First-principles data

Ag2Mg3Rh (P4/mmm), (110) surface, 11.2 Å thick
functional: PBEsol+DMFT
max. long-lived d moment (PM state): 0.048 μ_B
largest instantaneous d-shell moment m_inst: 0.936 μ_B
effective mass enhancement: 1.032

Ga5AlSb4As2 (P1)
functional: r²SCAN
mean atomic volume: 27 Å3/atom

Ir2Si (Pnma), (001) surface, 3.8 Å thick
functional: r²SCAN+SOC
DOS near E_F (about ±0.2 eV): 0.987 states/eV per atom

TaTiW4 (Cmmm), (100) surface, 8.9 Å thick
functional: GGA-PBEsol
remark: doubtful
DOS near E_F (about ±0.2 eV): 0.811 states/eV per atom

Ba2InPt2 (C2/c), (010) surface, 6.2 Å thick
functional: GGA-PBEsol
calculated band gap: 0.0 eV

chalcopyrite ZnSiP2 (I-42d), Sn substituting for Si, 10% Sn
functional: r²SCAN
calculated widest gap in the density of states around E_F: 1.583 eV
calculated highest occupied to lowest unoccupied eigenvalue gap: 1.583 eV
experiment: undoped ZnSiP2 (I-42d): band gap 2.07 eV (experimental pseudodirect gap quoted from Landolt-Börnstein)

Fe7Ir (I4/mmm), (100) surface, 4.0 Å thick
functional: HSE
DOS near E_F (about ±0.2 eV): 0.380 states/eV per atom
spin polarisation near the Fermi level: -51.38 %
highest spin magnetic moment among all atomic sites: 3.330 μ_B

F2O2Rb (C2/m), (100) surface, 13.3 Å thick
functional: GGA-PBEsol
surface energy γ: 0.0 J m-2

Ge2HfO8Ti (Cm), F-on-O substitution (site 4 of 8), 1-in-24 replacement
functional: r²SCAN
substitution energy: 0.1 eV

CuPS (Pnma), neutral Cu interstitial, supercell of 24 atoms
functional: r²SCAN
DOS near E_F (about ±0.4 eV): 0.094 states/eV per atom

Mg2Pd3Sn3 (P63/mcm), (11-20) surface, 7.9 Å film
functional: HSE
work function Φ: 4.6 eV

MgPdRhZn (F-43m), (110) surface, 6.4 Å thick
functional: r²SCAN
work function Φ: 4.4 eV

W3O8 (P2/c), Ta substituting for W (site 1 of 2), 1 in 12
functional: rev-vdW-DF2
remark: doubtful: it includes the strain energy of another functional's geometry
substitution energy: -2.8 eV

ordered Ta0.5Nb0.5Pd2 (Cmmm)
functional: HISS
mean atomic volume: 16 Å3/atom

Sc2TiInO (P4/mmm), Sn substituting for Ti, 1 in 6
functional: r²SCAN
spin polarisation near the Fermi level: 30.70 %
net spin magnetisation per cell: 9.896 μ_B

S2Se2Y3 (C2/m), (001) surface, 20.4 Å thick
functional: WC
work function Φ: 3.9 eV

BaLi3O12Ta4 (Im-3), neutral Ta antisite on the Li site, supercell of 40 atoms
functional: r²SCAN
average nearest-neighbor outward relaxation at the defect site: -0.206 Å
maximum displacement of a host atom from its unrelaxed position: 0.208 Å

As2C2HfTa3 (P3m1), (11-20) surface, 8.3 Å thick
functional: r²SCAN+SOC
DOS near E_F (about ±0.2 eV): 0.428 states/eV per atom

Al2As2In3N3 (Cm), neutral N-site vacancy (site 2 of 3), supercell of 30 atoms
functional: r²SCAN
maximum displacement of a host atom from its unrelaxed position: 0.278 Å

CSc4Sn2 (I4/mmm), (001) surface, 7.4 Å thick
functional: GGA-PBEsol
calculated band gap: 0.3 eV

Ag7AlPd (Imm2)
functional: GGA-PBEsol
DOS near E_F (about ±0.4 eV): 0.288 states/eV per atom
enthalpy of mixing ΔH_mix from the I4/mmm end members Pd8Al and Ag8Al: -15.15 meV per atom

GaGeMg4Pt2 (P-6m2)
functional: r²SCAN+rVV10
mean atomic volume: 17 Å3/atom

AlAs3Ga2 (C2), (100) surface, 12.0 Å thick
functional: HSE
conduction band minimum below the vacuum level: 3.9 eV

AlIn2N7Sc4 (Cm), neutral Sc-site vacancy (site 4 of 4), relative to the pure elements, supercell of 42 atoms
functional: LDA
remark: doubtful: it includes the strain energy of another functional's geometry
ΔE_f: 9.6 eV